{"compound": "trigonal PtSnTa2Se8", "space_group": "P3m1", "method": "HSE06", "calculated VBM–CBM gap [eV]": 0.0}
{"compound": "tetragonal PtCoAl4", "space_group": "I422", "method": "LDA", "mean density of states in a window of roughly ±0.2 eV centred on EF [states/eV per atom]": 0.556}
{"compound": "rhombohedral Ga6AlAs3Sb4", "space_group": "R3m", "method": "PBE+D3(BJ)", "cell volume per atom [Å³ per atom]": 27}
{"compound": "tetragonal Ba2TiSnO6", "space_group": "P4/mmm", "system": "uniaxially strained by +2% along [001]", "method": "PBEsol", "strain energy [meV atom⁻¹]": 3.607, "axial stress under uniaxial loading (tensile positive) [GPa]": 4.468}
{"compound": "rhombohedral CdHgZn3S5", "space_group": "R3m", "system": "+0.8% (0001) biaxial strain", "method": "Stillinger-Weber (force field)", "strain energy [meV atom⁻¹]": 1.280, "avg. in-plane stress (+ = tension) [GPa]": 1.163}
{"compound": "zinc-blende ZnS", "space_group": "F-43m", "method": "PBE", "static dielectric constant ε0": 9, "lab value": "static permittivity = 8 (sphalerite)"}
{"compound": "tetragonal indium(II) telluride", "method": "PBEsol", "cell volume per atom [Å³ per atom]": 31, "lab value": "InTe (Fm-3m): volume = 29.22 Å³/atom (diffraction)"}
{"compound": "In2Ga2SiO8", "space_group": "C2/m", "method": "MACE-MPA-0 (machine-learned potential)", "lowest q = 0 optical phonon frequency ν_opt (minus sign if imaginary) [cm⁻¹]": -141.7}